{"compound": "LaTaSe4", "space_group": "Cmc21, #36", "method": "r2SCAN", "average volume per atom [Å^3/atom]": 26.7}
{"compound": "AlWMo2", "space_group": "P2/m, #10", "system": "(100) biaxial strain, ε = +0.8%", "method": "r2SCAN", "electronic density of states near the Fermi level (within about 0.2 eV) [states/eV per atom]": 0.632, "mean Fermi velocity ⟨v_F⟩ [10⁵ m/s]": 4.380, "strain energy [meV atom⁻¹]": 2.592, "direction-averaged in-plane stress σ_ip (positive for tension) [GPa]": 3.580}
{"compound": "NdS", "space_group": "Fm-3m", "system": "+2.4% uniaxial strain along [001]", "method": "PBE", "electronic density of states near the Fermi level (within about 0.2 eV) [states/eV per atom]": 1.869, "mean Fermi velocity ⟨v_F⟩ [10⁵ m/s]": 1.273, "spin polarisation in the vicinity of the Fermi level [%]": 84.95, "largest local spin magnetic moment μ_spin [μ_B]": 3.379, "strain energy [meV atom⁻¹]": 6.772, "stress along the uniaxial loading direction (positive for tension) [GPa]": 3.408}
{"compound": "InBNAs", "space_group": "P3m1, #156", "method": "MACE-MPA-0 (machine-learned potential)", "remark": "without LO-TO splitting", "highest-frequency Γ mode without LO–TO splitting [cm-1]": 558}
{"compound": "TlI", "system": "sheet", "method": "MACE-MPA-0 (machine-learned potential)", "remark": "without LO-TO splitting", "highest-frequency Γ mode without LO–TO splitting [cm-1]": 92}
{"compound": "LaAuO2", "space_group": "R-3m, #166", "method": "PBEsol", "frequency of the lowest Γ-point optical mode (negative values denote imaginary frequencies) [cm-1]": 81.30}
{"compound": "Li4AgCuP2", "space_group": "R3m, #160", "method": "PBEsol", "directional harmonic mean hole mass ⟨1/m_h*⟩⁻¹ [m_e]": 0.188}
{"compound": "ordered AlP0.5Sb0.5", "space_group": "R3m, #160", "system": "(0001) biaxial strain, ε = +1%", "method": "MACE-MPA-0 (machine-learned potential)", "frequency of the lowest Γ-point optical mode (negative values denote imaginary frequencies) [cm-1]": 74.58}
{"compound": "α-trisilicon tetranitride", "space_group": "P31c, #159", "method": "revPBE+D3(BJ)", "remark": "doubtful: it includes the strain energy of another functional's geometry", "enthalpy of formation [eV atom⁻¹]": -1.17, "expt.": "formation enthalpy -1.227 eV/atom (powder, 298.15 K, fluorine combustion calorimetry)"}
{"compound": "HfO2", "space_group": "Pca21", "system": "+3% shear strain between [100] and [010]", "method": "PBEsol", "directional harmonic mean hole mass ⟨1/m_h*⟩⁻¹ [m_e]": 2.094, "strain energy [meV atom⁻¹]": 4.219, "tangential stress [GPa]": 4.079}
{"compound": "Ta3CN2", "space_group": "Pmm2, #25", "method": "PBEsol", "average volume per atom [Å^3/atom]": 11.5}
{"compound": "CdSnO2", "space_group": "P4mm", "method": "LDA", "computed smallest direct gap [eV]": 1.113}
{"compound": "ordered MgSn0.5Si0.5O3", "space_group": "R3, #146", "system": "(10-10) biaxial strain, ε = +2.25%", "method": "PBE0@PBE", "computed smallest direct gap [eV]": 5.672}
{"compound": "ordered Hg0.5Zn0.5O", "space_group": "Cmmm, #65", "system": "under uniaxial strain of +2.4% in the [100] direction", "method": "LDA", "strain energy [meV atom⁻¹]": 1.565, "stress along the uniaxial loading direction (positive for tension) [GPa]": 1.599}
{"compound": "Cs2LiInCl6", "space_group": "R-3m, #166", "system": "(0001) biaxial strain, ε = +1.6%", "method": "r2SCAN", "(0001) out-of-plane strain [%]": -0.794}
{"compound": "Heusler LaAg2In", "system": "(110) biaxial strain, ε = +1.5%", "method": "LAK", "electronic density of states near the Fermi level (within about 0.2 eV) [states/eV per atom]": 0.342, "mean Fermi velocity ⟨v_F⟩ [10⁵ m/s]": 6.526}